Calculated properties

Task: estimate the PBEsol result for TiSiC2 (space group P3m1) (-0.8% uniaxial strain along [11-20]).
Answer: energy relative to the unstrained cell 0.762 meV/atom and uniaxial stress, positive in tension -2.305 GPa

Task: estimate the r2SCAN+rVV10 result for Zr2SSe2Te (space group P3m1).
Answer: density of states within about 0.4 eV of the Fermi level 0.347 states/eV per atom

Q: What does RPBE give for Au2Na3Ag3Se4 (space group Cm)?
A: The mean electron mass is 0.41 m_e.

Task: estimate the PBE result for CuAu-ordered GaAlN2.
Answer: bulk modulus 182 GPa

Q: What does MACE-MPA-0 (machine-learned potential) give for SnGeSi (space group Cm) (-1.6% biaxial strain in the (001) plane)?
A: The volume is 25.4 Å³/atom.

Task: estimate the PBE result for Ni5Au2 (space group C2/m) (-1% biaxial strain in the (001) plane).
Answer: density of states within about 0.2 eV of the Fermi level 1.681 states/eV per atom, spin polarisation near the Fermi level -77.29 %, largest spin moment on one atom 0.548 μB, energy relative to the unstrained cell 1.615 meV/atom and mean in-plane stress, positive in tension -2.081 GPa

Task: estimate the LDA result for anatase titanium dioxide (space group I4_1/amd) (+2% uniaxial strain along [001], other dimensions held) (remark: without LO-TO splitting).
Answer: top optical phonon 634 cm-1
Experiment gives unstrained TiO2 (anatase, I41/amd) a highest zone-centre phonon of 639 cm⁻¹ (powder, Raman).

Task: estimate the SevenNet-l3i5 (machine-learned potential) result for InAlPSb (space group R3m) (remark: without LO-TO splitting).
Answer: top optical phonon 417 cm-1

Task: estimate the PBEsol result for PbSnTe2 (space group Pmm2).
Answer: volume 32.3 Å³/atom

Q: What does PBEsol give for S2MoO9 (space group P-3m1)?
A: The density is 4.071 g/cm³, the mean distance to the nearest neighbour is 1.655 Å, the lattice constant a is 4.897 Å, the lattice constant c is 5.972 Å and the mean distance from the S site to its 6 nearest neighbours is 1.658 Å.

Task: estimate the r2SCAN result for NaAgSc2Te2Se2 (space group P4/mmm).
Answer: lattice constant a 5.717 Å, lattice constant c 5.876 Å, density 5.481 g/cm³, mean distance to the nearest neighbour 2.859 Å, shortest distance from Sc to its first shell of neighbours 2.859 Å and longest distance from Sc to its first shell of neighbours 2.938 Å

Task: estimate the PBEsol result for iridium monosilicide (space group F-43m).
Answer: volume 18.6 Å³/atom
Measurements on IrSi (Pnma) find a volume of 13.99 Å³/atom (diffraction).

Task: estimate the PBE result for beta-silicon carbide (+1% biaxial strain in the (001) plane).
Answer: volume 10.7 Å³/atom
In experiments on unstrained SiC (F-43m), the volume is 10.35 Å³/atom (diffraction).

Task: estimate the MACE-MPA-0 (machine-learned potential) result for V2ZrSi2 (space group I4/mmm).
Answer: volume 15.2 Å³/atom

Q: What does PBEsol give for Li2Cd2NAs (space group R3m) (on the lattice of Li2Cd2NP)?
A: The mean distance to the nearest neighbour is 2.299 Å and the mean distance from the As site to its 8 nearest neighbours is 2.591 Å.

Task: estimate the PBE result for kesterite CZTSe (-3% uniaxial strain along [001]).
Answer: lattice constant a 5.837 Å, lattice constant c 11.18 Å, density 5.467 g/cm³, mean distance to the nearest neighbour 2.463 Å, shortest distance from Cu to its first shell of neighbours 2.431 Å and longest distance from Cu to its first shell of neighbours 2.438 Å
In experiments on unstrained Cu2ZnSnSe4 (I-4), a = 5.69 Å (polycrystal, X-ray diffraction). In experiments on unstrained Cu2ZnSnSe4 (tetragonal, I-4), the density is 5.62 g/cm³ (experimental).

Task: estimate the PBEsol result for Zr3HfO8 (space group Pmmm) (remark: doubtful).
Answer: hole mass (harmonic mean over directions) 0.701 m_e

Q: What does PBE+D3(BJ) give for AgH4BiO4 (space group P2/m)?
A: The mean distance from the Ag site to its 2 nearest neighbours is 2.495 Å.

Task: estimate the MEAM (force field) result for Mn2CoNi (space group Pmmm) (-2% biaxial strain in the (001) plane).
Answer: energy relative to the unstrained cell 7.912 meV/atom and mean in-plane stress, positive in tension -5.534 GPa

Q: What does optB88-vdW give for Heusler Ni2CuSn?
A: The density of states within about 0.2 eV of the Fermi level is 0.567 states/eV per atom and the mean Fermi velocity is 6.020 10⁵ m/s.

Task: estimate the PBE result for Co5Rh (space group Pmm2).
Answer: bulk modulus 211 GPa

Task: estimate the PET-OMat-S (machine-learned potential) result for Ta2WCN2 (space group Pm) (+3.6% uniaxial strain along [001]).
Answer: volume 11.7 Å³/atom

Q: What does PBE+D3(BJ) give for an isolated sheet of SnGeBi4Se8?
A: The lattice constant a is 4.090 Å, the lattice constant b is 7.080 Å, the mean distance to the nearest neighbour is 2.827 Å and the height between the outermost atoms is 10.71 Å.

Task: estimate the MACE-MPA-0 (machine-learned potential) result for tetragonal BaO2 (space group I4/mmm).
Answer: volume 17.4 Å³/atom
In experiments on it, the volume is 16.52 Å³/atom (diffraction).